Simulation summary

With DFT-r2SCAN, we obtain for orthorhombic Na$_3$TiCl$_6$ (sodium hexachlorotitanate(III)) (Pmma) a density of 2.27 g/cm³, an energy above competing phases of 32 meV/atom and a cohesive energy of 3.57 eV/atom.
With DFT-r2SCAN, we obtain for cubic Ba$_2$YPaO$_6$ (Fm$\bar{3}$m) a density of 6.73 g/cm³, an energy above competing phases of 33 meV/atom and a cohesive energy of 6.77 eV/atom.
With DFT-PBEsol, we obtain for tetragonal LaCoSi (P4/nmm) (remark: the magnetic order is undecided) a magnetic moment of 0.09 μB per atom.
Calculations on orthorhombic CrRhO$_2$(OH)$_2$ (Pmc2$_1$) with r2SCAN+U+rVV10 yield a density of 5.07 g/cm³ and an energy above competing phases of 64 meV/atom.
With DFT-HSE06, we obtain for Ruddlesden-Popper barium orthostannate a volume of 16.3 Å³ per atom. When it is measured, the volume is 16.17 Å³/atom (diffraction).
Calculations on Cs3Rb3Se2S4 (P-62m) with r2SCAN+rVV10 yield a density of 3.44 g/cm³, an energy above competing phases of 45 meV/atom and a cohesive energy of 2.97 eV/atom.
Calculations on triclinic K$_3$Fe$_4$Cl$_{12}$ (P1) with r2SCAN+U+rVV10 yield a largest atomic moment of 3.91 μB, a magnetisation of 0.00 T and a lead of parallel spins over the best other order of -2 meV per magnetic atom.
Calculations on A-site-ordered perovskite LuCu$_3$Fe$_4$O$_{12}$ with r2SCAN+U yield a magnetic moment of 0.00 μB per atom.
Calculations on monoclinic K$_2$C$_2$O$_5$ (potassium pyrocarbonate) (C2) with DFT-r2SCAN yield a formation energy of -1.75 eV per atom.
Calculations on elpasolite Rb2NaYF6 (Fm-3m) with DFT-HSE06 yield a calculated band gap of 8.96 eV.
With r2SCAN+U, we obtain for rhombohedral Rb$_2$LiCoF$_6$ (R$\bar{3}$m) (remark: the magnetic order is undecided) a magnetic moment of 0.00 μB per atom.
With DFT-r2SCAN, we obtain for SrCaHf2O6 (R3) a magnetic moment of 0.00 μB per atom.
Calculations on tetragonal Mn$_2$SnO$_6$ (P4$_2$/mnm) with r2SCAN+rVV10 yield a largest atomic moment of 2.45 μB, a magnetisation of 0.00 T and a lead of parallel spins over the best other order of -43 meV per magnetic atom.
With DFT-r2SCAN, we obtain for monoclinic Ni$_3$V$_2$S$_6$ (C2/m) a magnetic moment of 0.18 μB per atom.
With DFT-PBE, we obtain for Cr3Be (Pm-3n) a shear modulus of 125 GPa and a Young's modulus of 317 GPa.
Calculations on hexagonal Zr$_2$Nb$_3$GaSn$_3$ (P6$_3$/mcm) with DFT-PBE yield a magnetic moment of 0.00 μB per atom.